First-principles data

[GGA-PBEsol] AlBeSi₂Th₂ in Imm2, #44: phonon-limited resistivity at 300 K = 18.6 μΩ cm
[GGA-PBEsol] A15 Nb₃Sb: phonon-limited resistivity at 300 K = 64.8 μΩ cm; vs experiment: resistivity = 72 μΩ cm (single crystal, 300 K, four-probe ac)
[GGA-PBEsol] BeRh₂Zn in P4/mmm, #123: phonon-limited resistivity at 300 K = 8.3 μΩ cm
[r²SCAN] BaAu2 in P6/mmm: phonon-limited resistivity at 300 K = 18.7 μΩ cm
[r²SCAN] Ca₃Cd₃PdPt₂ in P6̄2m, #189: phonon-limited resistivity at 300 K = 10.9 μΩ cm
[GGA-PBEsol] NbPt₂ in Immm, #71: phonon-limited resistivity at 300 K = 11.1 μΩ cm
[r²SCAN] ThIrSn in P-62m: phonon-limited resistivity at 300 K = 44.7 μΩ cm
[GGA-PBEsol] Au₂BaCa in Pmmn, #59: phonon-limited resistivity at 300 K = 23.4 μΩ cm